- HT-CoLiO2, +1.2% uniaxial strain along [1-100]: r2SCAN lattice parameter along the a axis 2.832 Å, lattice parameter c 13.91 Å, ρ 5.083 g/cm³, ⟨dNN⟩ 1.957 Å, smallest first-neighbour distance of cobalt 1.915 Å, longest Co bond length in the first coordination shell 1.924 Å [measured: unstrained CoLiO2 (layered rhombohedral R-3m): a = 2.815, c = 14.049 Å (powder, 300 K, hexagonal setting, X-ray diffraction); unstrained CoLiO2 (α-NaFeO2 type, R-3m): density 5.1 g/cm³ (theoretical (X-ray) density)]
- Sn2Cu2Ca (C2/m, #12): PBEsol lattice parameter along the a axis 10.82 Å, unit-cell parameter b 4.184 Å, lattice parameter c 4.796 Å, ρ 6.502 g/cm³, ⟨dNN⟩ 2.653 Å, lattice angle β of the conventional cell 107.8 ° [measured: a = 10.943, b = 4.222, c = 4.834 Å (diffraction, on the paper's own axes)]
- Fe8B3C (P422, #89): r2SCAN lattice parameter along the a axis 5.048 Å, lattice parameter c 4.264 Å, ρ 7.508 g/cm³, ⟨dNN⟩ 2.141 Å
- HfZr4Se10 (P-3m1), +3% uniaxial strain along [11-20]: r²SCAN+rVV10 lattice parameter along the a axis 3.793 Å, lattice parameter c 30.75 Å, ρ 5.678 g/cm³, ⟨dNN⟩ 2.679 Å, smallest first-neighbour distance of selenium 2.667 Å, longest Se bond length in the first coordination shell 2.709 Å
- L10 PtV, +1% uniaxial strain along [001]: r2SCAN lattice parameter along the a axis 2.678 Å, lattice parameter c 3.925 Å, ρ 14.51 g/cm³, ⟨dNN⟩ 2.678 Å, smallest first-neighbour distance of platinum 2.678 Å, longest Pt bond length in the first coordination shell 2.727 Å [measured: unstrained PtV (P4/mmm): a = 2.694, c = 3.88 Å (diffraction)]
- Bi2CaO6 (P-31m, #162), -1% biaxial strain in the (0001) plane: HSE06 lattice parameter along the a axis 5.448 Å, lattice parameter c 5.099 Å, ρ 7.018 g/cm³, ⟨dNN⟩ 2.123 Å, smallest first-neighbour distance of calcium 2.417 Å, longest Ca bond length in the first coordination shell 2.417 Å
- Cu4S3O (I-42m, #121): r2SCAN lattice parameter along the a axis 4.641 Å, lattice parameter c 11.70 Å, ρ 4.830 g/cm³, ⟨dNN⟩ 2.101 Å, smallest first-neighbour distance of copper 2.018 Å, longest Cu bond length in the first coordination shell 2.318 Å
- Pd9AlIn2 (Immm), +0.8% biaxial strain in the (001) plane: r2SCAN lattice parameter along the a axis 4.164 Å, unit-cell parameter b 7.356 Å, lattice parameter c 12.22 Å, ρ 10.77 g/cm³, ⟨dNN⟩ 2.691 Å, smallest first-neighbour distance of indium 2.787 Å
- CdZnGe2As4 (I-4): r2SCAN lattice parameter along the a axis 5.819 Å, lattice parameter c 11.29 Å, ρ 5.412 g/cm³, ⟨dNN⟩ 2.468 Å
- Al2BeTe3Se (P1, #1): HSE06 lattice parameter along the a axis 5.747 Å, unit-cell parameter b 5.760 Å, lattice parameter c 7.019 Å, ρ 4.565 g/cm³, ⟨dNN⟩ 2.402 Å, average bond length from Al to its 4 closest atoms 2.575 Å
- PtMo (Pmma, #51): r2SCAN lattice parameter along the a axis 4.476 Å, unit-cell parameter b 2.729 Å, lattice parameter c 4.954 Å, ρ 15.97 g/cm³, ⟨dNN⟩ 2.729 Å, smallest first-neighbour distance of molybdenum 2.729 Å [measured: a = 4.475, b = 2.729, c = 4.914 Å (on the paper's own axes); PtMo (phase not stated): density 15.7 g/cm³ (approximate)]
- CoNb5 (P4/mmm, #123): r2SCAN lattice parameter along the a axis 3.240 Å, lattice parameter c 9.538 Å, ρ 8.680 g/cm³, ⟨dNN⟩ 2.770 Å, average bond length from Co to its 8 closest atoms 2.710 Å
- Ge5Si (P2_1, #4): PBEsol lattice parameter along the a axis 5.888 Å, unit-cell parameter b 6.900 Å, lattice parameter c 5.895 Å, ρ 5.425 g/cm³, ⟨dNN⟩ 2.452 Å, lattice angle β of the conventional cell 90.09 °
- VWS3Se (P3m1, #156): r²SCAN+D3(BJ) lattice parameter along the a axis 3.205 Å, lattice parameter c 12.33 Å, ρ 6.208 g/cm³, ⟨dNN⟩ 2.401 Å, smallest first-neighbour distance of vanadium 2.360 Å, longest V bond length in the first coordination shell 2.363 Å
- Zn2Li2RbCsO4 (C222, #21), +2% uniaxial strain along [001]: r2SCAN lattice parameter along the a axis 4.971 Å, unit-cell parameter b 11.69 Å, lattice parameter c 5.089 Å, ρ 4.794 g/cm³, ⟨dNN⟩ 2.236 Å, smallest first-neighbour distance of cesium 3.202 Å
- SnGe2 (I4_1/amd, #141): r2SCAN lattice parameter along the a axis 4.226 Å, lattice parameter c 18.01 Å, ρ 5.450 g/cm³, ⟨dNN⟩ 2.554 Å
- TiHfSe4 (P2/m, #10), at 4 GPa: r²SCAN+D3(BJ) lattice parameter along the a axis 5.790 Å, unit-cell parameter b 3.587 Å, lattice parameter c 6.214 Å, ρ 6.978 g/cm³, ⟨dNN⟩ 2.558 Å, smallest first-neighbour distance of hafnium 2.617 Å
- ω-Nb, +3% uniaxial strain along [1-100]: r2SCAN lattice parameter along the a axis 4.977 Å, lattice parameter c 2.658 Å, ρ 8.307 g/cm³, ⟨dNN⟩ 2.658 Å, smallest first-neighbour distance of niobium 2.658 Å, longest Nb bond length in the first coordination shell 3.196 Å [measured: unstrained Nb (Im-3m): density 8.57 g/cm³ (at STP)]
- Sn3Si7 (I-4m2), at 1 GPa: r2SCAN lattice parameter along the a axis 4.042 Å, lattice parameter c 29.02 Å, ρ 3.871 g/cm³, ⟨dNN⟩ 2.460 Å, smallest first-neighbour distance of tin 2.551 Å, longest Sn bond length in the first coordination shell 2.729 Å
- PbHgSe2 (P-4m2, #115): HSE06 lattice parameter along the a axis 4.570 Å, lattice parameter c 6.625 Å, ρ 6.789 g/cm³, ⟨dNN⟩ 2.765 Å, smallest first-neighbour distance of selenium 2.702 Å, longest Se bond length in the first coordination shell 2.953 Å
- VHfS2Se2 (C2/m, #12): r²SCAN+rVV10 lattice parameter along the a axis 13.36 Å, unit-cell parameter b 3.521 Å, lattice parameter c 6.124 Å, ρ 5.839 g/cm³, ⟨dNN⟩ 2.475 Å, lattice angle β of the conventional cell 116.9 °
- AlSc3N4 (Cmmm, #65), -0.5% biaxial strain in the (001) plane: r2SCAN lattice parameter along the a axis 6.185 Å, unit-cell parameter b 8.807 Å, lattice parameter c 3.124 Å, ρ 4.252 g/cm³, ⟨dNN⟩ 2.172 Å, smallest first-neighbour distance of scandium 2.198 Å
- SnSi3Ge6 (Cm, #8): HSE06 lattice parameter along the a axis 20.90 Å, unit-cell parameter b 4.025 Å, lattice parameter c 5.698 Å, ρ 4.597 g/cm³, ⟨dNN⟩ 2.421 Å, lattice angle β of the conventional cell 105.7 °
- CuAgCoTi (P4mm, #99), at 8 GPa: r2SCAN lattice parameter along the a axis 2.994 Å, lattice parameter c 5.853 Å, ρ 8.806 g/cm³, ⟨dNN⟩ 2.494 Å, smallest first-neighbour distance of titanium 2.397 Å, longest Ti bond length in the first coordination shell 3.026 Å
- TaTl2KSe4 (I-42m, #121): r2SCAN lattice parameter along the a axis 7.963 Å, lattice parameter c 8.062 Å, ρ 6.138 g/cm³, ⟨dNN⟩ 2.727 Å, average bond length from Tl to its 4 closest atoms 3.225 Å
- CuNiSr2Sb2 (P-6m2, #187), -1.2% biaxial strain in the (0001) plane: r2SCAN lattice parameter along the a axis 4.353 Å, lattice parameter c 9.267 Å, ρ 5.908 g/cm³, ⟨dNN⟩ 2.806 Å, smallest first-neighbour distance of copper 2.513 Å, longest Cu bond length in the first coordination shell 2.513 Å
- Cu2GeS3 (Imm2, #44): PBEsol lattice parameter along the a axis 3.744 Å, unit-cell parameter b 11.04 Å, lattice parameter c 5.220 Å, ρ 4.557 g/cm³, ⟨dNN⟩ 2.240 Å [measured: Cu2GeS3 (α, tetragonal): density 4.43 g/cm³ (calculated from X-ray cell)]
- Ir3Cr (R-3m, #166): r2SCAN lattice parameter along the a axis 5.382 Å, lattice parameter c 6.593 Å, ρ 18.93 g/cm³, ⟨dNN⟩ 2.691 Å, average bond length from Cr to its 12 closest atoms 2.691 Å
- kesterite SnZnCu2S4: r2SCAN lattice parameter along the a axis 5.414 Å, lattice parameter c 10.82 Å, ρ 4.601 g/cm³, ⟨dNN⟩ 2.322 Å, smallest first-neighbour distance of copper 2.299 Å, longest Cu bond length in the first coordination shell 2.302 Å [measured: a = 5.424, c = 10.861 Å (kesterite), density 4.6 g/cm³ (tetragonal)]
- kusachiite (CuBi2O4): r2SCAN (remark: not the ground state) lattice parameter along the a axis 8.496 Å, lattice parameter c 5.848 Å, ρ 8.583 g/cm³, ⟨dNN⟩ 1.996 Å [measured: a = 8.56, c = 5.79 Å (kusachiite), density 8.56 g/cm³]
- Zn2HgMgSe4 (I-42m, #121): r2SCAN lattice parameter along the a axis 5.819 Å, lattice parameter c 11.89 Å, ρ 5.541 g/cm³, ⟨dNN⟩ 2.505 Å, average bond length from Se to its 4 closest atoms 2.540 Å
- ZnCs4P2 (R-3m, #166), -0.8% biaxial strain in the (0001) plane: r2SCAN lattice parameter along the a axis 6.126 Å, lattice parameter c 27.56 Å, ρ 3.666 g/cm³, ⟨dNN⟩ 3.008 Å, smallest first-neighbour distance of cesium 3.546 Å, longest Cs bond length in the first coordination shell 3.750 Å